Calculated properties

rVV10 predicts that alpha-tetrathiafulvalene (C6H4S4) in P21/c (+1% biaxial strain in the (001) plane) (remark: doubtful) has a CBM effective mass of 1.63 m0. PET-OMat-S (machine-learned potential) gives TaV₃Pt₄ in Pmm2 a compression modulus of 215 GPa. PET-OMat-S (machine-learned potential) gives AgCd₂AlSe₄ in P1 (P1 order with 58% unlike pairs) a VRH shear modulus G of 14.66 GPa, a VRH Young's modulus of 39.17 GPa, a maximum zone-centre phonon frequency ω_max of the modelled cell of 351.2 cm⁻¹, a total energy with respect to the Cm-ordered phase of -10.67 meV atom⁻¹, a Hill-averaged Poisson ratio of 0.337 and a longitudinal wave velocity of the polycrystalline aggregate of 3.423 km/s. GGA-PBEsol gives SrZn₄Sn in F4̄3m (remark: without LO-TO splitting) a highest-frequency Γ mode without LO–TO splitting of 172 cm⁻¹. r²SCAN+rVV10 predicts that Pb₃SeTe₂ in P3̄m1 has a VRH shear modulus G of 27.99 GPa, a VRH Young's modulus of 70.16 GPa and a Hill-averaged Poisson ratio of 0.254. HSE predicts that MgSrO4 in C2/m (at 12 GPa) has a CBM effective mass of 0.74 m0. HSE03 predicts that La2Hf2O5Se2 in I4/mmm (-1.5% biaxial strain in the (001) plane) has a theoretical direct band gap of 2.439 eV. GGA-PBEsol predicts that NiRh₃Co₄ in P4mm (-1.5% uniaxial strain along [110]) has an average transverse strain of 0.553 %. PBEsol+U predicts that Nd₂CuO₄ (neodymium copper oxide) in I4/mmm has a highest spin moment of any atom of 2.781 μB. Measurements on Nd2CuO4 (I4/mmm) find an ordered moment of 1.3 μB (for Nd, roughly, at 0.4 K, by neutron scattering, on a single crystal). HSE predicts that K₂Se₅ (dipotassium pentaselenide) in C2/m (at 2 GPa) has a CBM effective mass of 0.38 m0. r²SCAN gives NpOSe in P4/nmm (+2.4% uniaxial strain along [100], other dimensions held) (remark: doubtful: the cells may be in different spin or electronic states, so their differences needn't come from the stated change) a net magnetization of 1.00 μ_B/atom. PET-OMAD-S (machine-learned potential) gives In₂Ga₂Te₃S in Cm (remark: doubtful: the cells may differ in a second way, such as a distortion that only some of them made, so their differences needn't come from the stated change) an average volume per atom of 27.3 Å³/atom.